First-principles data

| formula | symmetry | system | lab value | method | result |
|---|---|---|---|---|---|
| C12H14N2O2S4 | P21/c | - | - | HSE06+D3 | calculated E_g^dir 2.234 eV |
| InAl3PSb3 | R3m | - | - | LAK | calculated E_g^dir 0.951 eV |
| C8H6Se2 | P21/c, no. 14 | at 1 GPa | - | DFT-LDA | calculated E_g^dir 2.316 eV |
| Ga2BPAs2 | Imm2, no. 44 | +3% biaxial strain in the (001) plane | - | GW (G₀W₀@r2SCAN) | calculated E_g^dir 1.301 eV |
| ordered In0.5Al0.5As | P3m1, no. 156 | -3% biaxial strain in the (11-20) plane | - | GW (G₀W₀@r2SCAN) | calculated E_g^dir 1.691 eV |
| CaAgTeF | P4/nmm | - | - | WC | calculated E_g^dir 1.228 eV |
| AlB4N5 | I-4, no. 82 | +3% uniaxial strain along [001], other dimensions held | - | TASK | calculated E_g^dir 5.559 eV |
| Cd2BaP2 | P-3m1, no. 164 | - | band gap = 1.46 eV (powder, photoluminescence) | HSE06@PBE | calculated E_g^dir 1.395 eV |
| TiHfCa3O7 | I4mm, no. 107 | at 8 GPa | - | DD-PBE0 | calculated E_g^dir 4.092 eV |
| HfNa2Cs2Te4 | C222, no. 21 | - | - | PBE0 | calculated E_g^dir 3.603 eV |
| Al4In2AsPSb4 | Cm, no. 8 | - | - | HSE | calculated E_g^dir 0.339 eV |
| GaTl2Cs3O6 | C2/m, no. 12 | - | - | GGA-PBEsol | calculated E_g^dir 1.289 eV |
| dolomite MgCaC2O6 | R-3, no. 148 | +1.6% uniaxial strain along [11-20] | - | evGW0@r2SCAN | calculated E_g^dir 9.783 eV |
| CuSiAsS | R3m, no. 160 | - | - | HSE | calculated E_g^dir 1.313 eV |
| Pb5GeO8 | P-1, no. 2 | -1% biaxial strain in the (001) plane | - | HSE | calculated E_g^dir 3.491 eV |
| C8H6S2 | P21/c | +3.6% shear strain between [001] and [010] | - | HSE06+D3(BJ) | calculated E_g^dir 3.466 eV; elastic strain energy 0.295 meV atom⁻¹; shear stress 0.212 GPa |